First-principles data

Calculations on a Li₂NiSi(100) slab (P4₂/mmc, No. 131) (no spin) with r2SCAN yield a work function Φ of 2.58 eV.

With r2SCAN, with independent particles, we obtain for Co₁₇Al₁₅ (Fm-3m, No. 225) (gap: HSE06, wavelength: 248, period: 100, width: 30, height: 180) a 248 nm refractive index (RI) of the film of 2.85 and an imaginary part of the film's refractive index at 248 nm of 1.56.

With r2SCAN+U, we obtain for Cs4CoTiO6 (C2/m) a formation energy of -1.99 eV per atom.

Experiment gives GeO2 (P42/mnm) a thermal conductivity of 52.9 W/(m K) (film, 1100 nm, along c, 300 K, time-domain thermoreflectance). Calculations on GeO₂ (Pnma, No. 62) (temperature: 300) with Boltzmann equation in PET-MAD, on a structure that the potential relaxed and DFT didn't yield an off-diagonal fraction κOD/κL at 300 K (phonon Boltzmann transport, MLFF) of 2.27 %, a proportion of heat-carrying phonon scattering due to 4-phonon interactions at 300 K (Peierls-Boltzmann equation, machine-learning force field) of 2.6 %, a phonon MFP at 50% of cumulative κL at 300 K from the Boltzmann transport equation with an MLIP of 61.5 nm, a κ_lat (a axis, 300 K, MLIP-BTE) of 15.25 W/(m K), a lattice thermal conductivity along the b axis at 300 K from the Boltzmann transport equation with a machine-learning potential of 41.69 W/(m K) and a κL,c(300 K) from MLIP + phonon BTE of 21.05 W/(m K).

With r2SCAN+rVV10, we obtain for Hg(IO3)2 (P3) a net spin moment of 0.00 μB per atom.

With Boltzmann equation in PET-OMat, on a structure that the potential relaxed and DFT didn't, we obtain for RbKW₆Br₃Cl₁₁ (R3, No. 146) (temperature: 300) an average phonon broadening relative to mode frequency at 300 K from the BTE with a machine-learning force field of 13.09 %.

With r2SCAN, we obtain for HfTi₂SnO₇ (Cm, No. 8) an average volume per atom of 12.6 Å3/atom.

Calculations on a Th₄CSe₃(01-18) slab (R-3m, No. 166) with r2SCAN yield a work function Φ of 2.48 eV.